DFT results

PBEsol predicts that CuSnPTe (space group R3m) (on the lattice of CuSnAsTe) (remark: without LO-TO splitting) has a maximum zone-center phonon frequency (no LO-TO splitting) of 314 cm⁻¹.

SevenNet-l3i5 (machine-learned potential) gives MnSi2 (space group P4/mmm) a lowest zone-center optical phonon frequency (negative if imaginary) of 249.4 cm⁻¹.

PBEsol+D3(BJ) gives GeInSbSe (space group P3m1) (remark: doubtful: it relaxed to a cell whose proportions differ from the given one's by over 8%) a calculated bandgap of 0.00 eV.

r2SCAN-L predicts that tetragonal Ca2N2Ru (space group I4/mmm) has a ΔEf of -0.73 eV/atom.

LAK predicts that trigonal BaLaSi2Zn2 (space group P-3m1) has a ΔEf of -0.54 eV/atom.

HSE06 gives rhombohedral Al2Co3Mo3 (space group R32) (P = 4 GPa) a calculated bandgap of 0.00 eV.

r2SCAN+D3(BJ) predicts that trigonal Mo3S6Te2Ti (space group P3m1) (-1.5% isotropic strain within the (0001) plane) has a lattice constant a of 3.245 angstrom, a c-axis length of 25.61 angstrom, a density of 5.569 g cm⁻³, a mean nearest-neighbor separation of 2.455 angstrom, a shortest S–neighbor distance in the first coordination shell of 2.399 angstrom and a distance from S to its farthest first-shell neighbor of 2.419 angstrom.

PET-MAD-S 1.6+D3(BJ) (machine-learned potential) predicts that tetragonal ordered Sc0.25Ga0.25Al0.5N (space group P-42m) (remark: without LO-TO splitting) has a maximum zone-center phonon frequency (no LO-TO splitting) of 733 cm⁻¹.

HSE06 predicts that wurtzite CdTe (uniaxial [0001] strain of +0.5%) has a calculated bandgap of 1.52 eV. Experimentally, CdTe (P63mc) has a band gap of 1.47 eV (film, UV-Vis absorption).

r2SCAN gives orthorhombic N3Sc2Zr (space group Immm) a N(E) within ~0.2 eV of EF of 0.187 states/eV per atom.

PBEsol gives tetragonal InNaO2 (space group I-42d) (remark: doubtful: it relaxed to a cell whose proportions differ from the given one's by over 8%) a volume of 15.7 Å³/atom.

r2SCAN+rVV10 predicts that chi-Co3W (-2% isotropic strain within the (0001) plane) has a net magnetization of 0.42 μB/atom.

LDA gives Ca4AsSbO (space group I4mm) (+1.6% biaxial strain in the (100) plane) a lowest zone-center optical phonon frequency (negative if imaginary) of 87.53 cm⁻¹.

LDA predicts that cubic IrNi (space group Pm-3m) (at the lattice parameters of IrAl) has a net magnetization of 0.00 μB/atom.

PBEsol predicts that trigonal Hg3Se2Te (space group P3m1) (remark: without LO-TO splitting) has a maximum zone-center phonon frequency (no LO-TO splitting) of 171 cm⁻¹.

MVS predicts that cubic ordered Mg0.5Cd0.5Pd (space group Fm-3m) has a N(E) within ~0.2 eV of EF of 0.390 states/eV per atom and a mean Fermi speed of 8.609 10⁵ m/s.

r2SCAN gives trigonal Al2MoN4V (space group P3m1) a ΔEf of -0.91 eV/atom.

PBEsol predicts that monoclinic AgAuNi10 (space group C2/m) has a density of 10.76 g cm⁻³, a mean nearest-neighbor separation of 2.459 angstrom, a lattice constant a of 7.170 angstrom, a lattice parameter b of 7.167 angstrom, a c-axis length of 5.647 angstrom and a β angle of the conventional unit cell of 108.5 °.

CHGNet 0.3.0 (machine-learned potential) predicts that orthorhombic K2O2Pd (space group Immm) (remark: without LO-TO splitting) has a maximum zone-center phonon frequency (no LO-TO splitting) of 479 cm⁻¹.

r2SCAN predicts that rhombohedral C2HfNb (space group R-3m) (+3% isotropic strain within the (11-20) plane) has a mean Fermi speed of 6.340 10⁵ m/s, an isotropically averaged Drude plasma energy of 5.730 eV, a bulk resistivity × MFP, directional mean of 10.44 10⁻¹⁶ Ω m², a strain energy of 38.34 meV atom⁻¹ and an average of the two in-plane principal stresses (tension taken as positive) of 16.62 GPa.

r2SCAN+D3(BJ) predicts that ZrSnS2Te2 (space group P3m1) has a ΔEf of -0.87 eV/atom.

r2SCAN gives hexagonal As2Ta (space group P6422) (remark: without LO-TO splitting) a maximum zone-center phonon frequency (no LO-TO splitting) of 211 cm⁻¹. Experimentally, As2Ta (C2/m) has a highest zone-centre phonon of 286 cm⁻¹ (by Raman scattering, on a single crystal).

PBEsol predicts that monoclinic CN3V4 (space group P2/m) has a volume of 8.4 Å³/atom.

r2SCAN predicts that monoclinic CGe3Si3Sn (space group Cm) has an average Si nearest-neighbor distance of 2.271 angstrom and an average Ge nearest-neighbor distance of 2.133 angstrom.

MGGAC gives FrMnCl3 (space group P63/mmc) (remark: not the ground state; doubtful) a mh* (harmonic average over directions) of 2.351 m0.

PBEsol gives PdAg3N (space group Pm-3m) (remark: without LO-TO splitting) a maximum zone-center phonon frequency (no LO-TO splitting) of 579 cm⁻¹.

HSE06 gives B3AlN3As (space group Amm2) (at 1.5 GPa) a volume of 8.9 Å³/atom.

GLLB-SC predicts that BeTe (space group F-43m) (+1.5% biaxial strain in the (111) plane) has a calculated minimum direct band gap of 4.638 eV. Measurements on unstrained BeTe (F-43m) find a smallest direct gap of 4.1 eV (298 K).

HSE06 gives hexagonal AsCu2Te (space group P-6m2) a bulk modulus B of 91 GPa.

PET-OMAD-S (machine-learned potential) predicts that Nb2SiC (space group P63/mmc) has a bulk modulus B of 198 GPa.

r2SCAN gives trigonal AlH6LiRb2 (space group P-3m1) a low-frequency dielectric constant of 7.3.

PBEsol gives trigonal CN4TaTi4 (space group P3m1) a volume of 10.0 Å³/atom.